C2N2Te3 (Pnma, orthorhombic) by HSE06 => calculated smallest valence-to-conduction band gap at the same k-point 2.320 eV
C8H6Se2 (P21/c, monoclinic), at 4 GPa by HSE06+D3 => calculated energy gap 2.9 eV
ZrPt2Se6 (C2/m, monoclinic) by PBEsol0 => calculated smallest valence-to-conduction band gap at the same k-point 1.803 eV
MoSi2-type Zr2Pd (I4/mmm) by vdW-DF2 => N(E) within ~0.2 eV of EF 0.863 states/eV per atom, avg. Fermi velocity vF 3.390 10⁵ m/s
Ba3MgRh2O8 (P-3m1) by MACE-MPA-0 (machine-learned potential) => atomic volume 16 Å³ per atom
KAgC2N2 (R-3m, rhombohedral) by r2SCAN => calculated smallest valence-to-conduction band gap at the same k-point 3.742 eV
S (C2/c, monoclinic), +1.5% biaxial strain in the (100) plane by HSE06+D3 => atomic volume 28 Å³ per atom [measured: unstrained S (Fddd): volume = 26.15 Å³/atom (293 K, diffraction)]
Ti5Cr3 (P4/mmm, tetragonal) by PET-OMat-S (machine-learned potential) => elastic constant C44 11.42 GPa, polycrystalline Poisson's ratio ν (Hill average) 0.409, polycrystalline P-wave velocity 5.070 km/s, speed of sound (shear waves, polycrystal) 1.989 km/s, ΘD (elastic) 272.3 K
FrK2AgAu2Bi2 (C2/m) by PBEsol => energy at which optical absorption first reaches 10 per micrometre 1.258 eV, power reflection coefficient at 589 nm 45.53 %, n(589 nm) 3.825, imaginary part of the refractive index at 589 nm 2.193, n(193 nm) 1.170, imaginary part of the refractive index at 193 nm 1.384
Ag4TeO5 (I4/m, tetragonal) by SG4 => atomic volume 13 Å³ per atom
NpSn3 (P4/mmm, tetragonal), +1.5% biaxial strain in the (100) plane by r2SCAN => N(E) within ~0.4 eV of EF 0.897 states/eV per atom, largest atomic spin magnetic moment 3.999 μB [measured: unstrained NpSn3 (AuCu3 type, Pm-3m): ordered moment = 0.3 μB (for Np, Mössbauer resonance)]
PdTe5 (C2/m, monoclinic), +2% biaxial strain in the (001) plane by rSCAN => N(E) within ~0.2 eV of EF 0.130 states/eV per atom
Sc2GaF9 (P-3m1, trigonal), -2.4% uniaxial strain along [0001] by PBEsol => atomic volume 15 Å³ per atom
Fe2NiB2 (P4/mbm, tetragonal) by EV93 (remark: doubtful) => MCA energy (positive for easy-axis anisotropy) -0.055 meV per atom, Ku -1.066 MJ/m³, orbital part of the moment on the most strongly magnetic element 0.027 μB
antifluorite Mg2C, +1% uniaxial strain along [111] by PBEsol => atomic volume 13 Å³ per atom
ZrPdSi (Pnma) by MS0 => atomic volume 16 Å³ per atom
TiCo4Ge3 (I4/mmm), -1.2% biaxial strain in the (001) plane by PBEsol => atomic volume 12 Å³ per atom
Mo3S4 (R-3, rhombohedral), -2.25% uniaxial strain along [1-100], other dimensions held by non-SCC DFTB+LJ (tight binding) (remark: doubtful: it relaxed to a cell whose proportions differ from the given one's by over 8%) => calculated smallest valence-to-conduction band gap at the same k-point 0.105 eV
CuWS4 (P2/c, monoclinic) by PBEsol+DMFT => largest long-lived d-shell local moment in the paramagnetic state 0.025 μB, highest instantaneous on-site magnetic moment of the d electrons 0.486 μB, mass enhancement factor 1.008
Si2H2Cl4 (P21/c, monoclinic), at 4 GPa by r2SCAN+rVV10 => calculated smallest valence-to-conduction band gap at the same k-point 4.769 eV
Pb2GeI6 (R-3m, rhombohedral) by HSE06 (remark: doubtful: it includes the strain energy of another functional's geometry) => ΔHf -0.6 eV per atom
PbCaFeN2 (C2/m) by PBEsol+DMFT => largest long-lived d-shell local moment in the paramagnetic state 2.266 μB, highest instantaneous on-site magnetic moment of the d electrons 2.688 μB
Ni2AgS4 (Fd-3m, cubic) by r2SCAN => N(E) within ~0.4 eV of EF 0.603 states/eV per atom
Zr4NiGa (P4/mcc, tetragonal), at 12 GPa by HSE06 => N(E) within ~0.4 eV of EF 0.786 states/eV per atom